First-principles data

formula	space group	case	experimental value	method	remark	result
MgZn5O6	Cm	-2.4% biaxial strain in the (001) plane	-	rigid-ion Morse (force field)	-	strain energy per atom 8.235 meV/atom; half-trace of the in-plane stress tensor (compression negative) -4.895 GPa
Au6GaAlH12	R-3m	at 1 GPa	-	rev-vdW-DF2	-	volumetric strain -6.764 %
In5TlBi6	P-4m2	-	-	LDA	-	V/N 28.9 Å3/atom
V₃Ru	No. 225	-	-	PBEsol	-	theoretical bandgap 0.00 eV
Fe₃CoPtNi	No. 156	-	-	PBE	-	density of states N(E) averaged over approximately EF ± 0.2 eV 0.867 states/eV per atom; degree of spin polarisation around EF -34.99 %; largest on-site spin moment 2.631 μ_B
HfSnGe₂O₈	No. 82	+1.6% uniaxial strain parallel to [001]	-	PW91	doubtful	hole conductivity effective mass (directional harmonic mean) 1.189 m_0
rock-salt HfC	-	-	Poisson's ratio 0.18 (cubic), Debye temperature 553 K (from elastic constants, per gram-atom of alloy)	optB88-vdW	-	VRH Poisson's ratio 0.190; longitudinal wave speed cL in a polycrystal 6.240 km/s; transverse acoustic velocity vT in polycrystalline form 3.859 km/s; Debye temperature derived from elastic moduli 545.9 K
ZnSiSb₂	No. 156	+3.6% uniaxial strain parallel to [0001]	-	PBE	-	V/N 29.3 Å3/atom
PtSi	P213	on the lattice of CoSi	unstrained PtSi (phase not stated): band gap 0 eV (metallic, no gap)	r2SCAN+SOC	-	theoretical bandgap 0.00 eV
ordered ZnS₀.₂₅Se₀.₅Te₀.₂₅	No. 156	-	-	Stillinger-Weber (force field)	-	V/N 23.7 Å3/atom
CaSn3O4	-	sheet	-	vdW-DF-cx	doubtful	electron affinity χ 2.75 eV
fcc Ni	-	-	ordered moment 0.6 μB (fcc, for Ni, 0 K, neutron diffraction)	r2SCAN	-	density of states N(E) averaged over approximately EF ± 0.2 eV 1.229 states/eV per atom; ⟨vF⟩ 3.567 10⁵ m/s; degree of spin polarisation around EF -76.90 %; largest on-site spin moment 0.814 μ_B
fluorite-type AuAl₂	-	at a pressure of 6 GPa	-	rSCAN	-	density of states N(E) averaged over approximately EF ± 0.2 eV 0.282 states/eV per atom; ⟨vF⟩ 11.40 10⁵ m/s
W2TiS5Se	-	sheet	-	PBE	-	avg. NN distance rNN 2.424 Å; thickness d from the bottommost to the topmost atom 3.316 Å; a 3.247 Å; cell length b 17.01 Å; average distance from the Ti site to its 6 nearest neighbors 2.476 Å
La₄Y₂O₉	No. 146	-	-	PBEsol	-	V/N 15.1 Å3/atom
CsNiCl₃	No. 194	under uniaxial strain of +2.4% in the [0001] direction, other dimensions fixed	unstrained CsNiCl3 (P63/mmc): optical gap 3.51 eV (powder, diffuse reflectance)	r2SCANh	-	theoretical bandgap 3.69 eV